We ran MACE-MPA-0 (machine-learned potential) on the point defect Oᵢ (q = 0) in Cu₂Ti₃O (space group P4₁32, No. 213) (24-atom supercell, elemental reference states) and found that its E_form is -3.13 eV.
We ran SevenNet-0 (machine-learned potential) on Co₃Sc₆As₂P (space group C2, No. 5) and found that its bulk modulus B_0 is 103 GPa.
When a two-dimensional (2D) nanosheet of SnZrS₃Se (space group Pmn2₁, No. 31) (3-layer slab) is calculated with r²SCAN+D3(BJ)-ATM, the cleavage energy E_cl is 0.25 J/m².
When the point defect Sn_Al (site 3 of 7) in ordered Ga₀.₁₂₅Al₀.₈₇₅Sb (space group P3m1, No. 156) (site fraction 1/21) is calculated with DFT-r2SCAN, the unit cell dimension a is 4.376 angstrom, the c-axis lattice parameter is 28.68 angstrom, the average distance from the dopant site to its 4 nearest neighbors is 2.866 angstrom and the ΔV_atom/V_atom is 1.213 %.
When calcium iridate (space group Cmcm, No. 63) is calculated with DFT-HSE06 (remark: doubtful), the net magnetic moment μ is 0.20 μB/atom. Experiment gives it a saturation moment per atom of 0.008 μB (polycrystal, 5 K, SQUID magnetometry).
We ran DFT-HSE06 on Mo₆WTa₅ (space group Immm, No. 71) and found that its density of states N(E) averaged over approximately E_F ± 0.4 eV is 0.525 states/eV per atom.
We ran PET-MAD-S 1.6 (machine-learned potential) on the point defect Te_Si (q = 0) (site 1 of 2) in La₅Si₂Te (space group Fmmm, No. 69) (32-atom supercell, elemental reference states) (remark: doubtful: this method may have relaxed the cell to another structure than the given one) and found that its E_form is -1.42 eV.
We ran DFT-r2SCAN on Nb substituting for Ti in Ti2InN (space group P63/mmc) (1 in 16) and found that its unit cell dimension a is 3.074 angstrom, its c-axis lattice parameter is 14.09 angstrom, its average distance from the dopant site to its 3 nearest neighbors is 2.177 angstrom and its ΔV_atom/V_atom is 0.411 %.
When the point defect V_Gd (q = 0) in GdBaO₃ (space group R3̄c, No. 167) (cell size N_atoms = 30) is calculated with DFT-HSE06 (remark: doubtful: the cells may be in different spin or electronic states, so their differences needn't come from the stated change), the density of states N(E) averaged over approximately E_F ± 0.4 eV is 0.066 states/eV per atom.
We ran MVS on AuRbSeS₂ (space group C2/c, No. 15) and found that its calculated bandgap is 2.17 eV.
We ran r²SCAN+rVV10 on the (010) nickel metavanadate surface (space group Amm2, No. 38) (8.0 Å thick) and found that its calculated bandgap is 0.27 eV.
We ran DFT-PBEsol on the point defect V_O (q = 0) (site 1 of 3) in WMnSr₂O₆ (space group P2₁/c, No. 14) (cell size N_atoms = 40) (remark: not the ground state) and found that its calculated gap between the highest occupied and lowest unoccupied levels is 0.000 eV.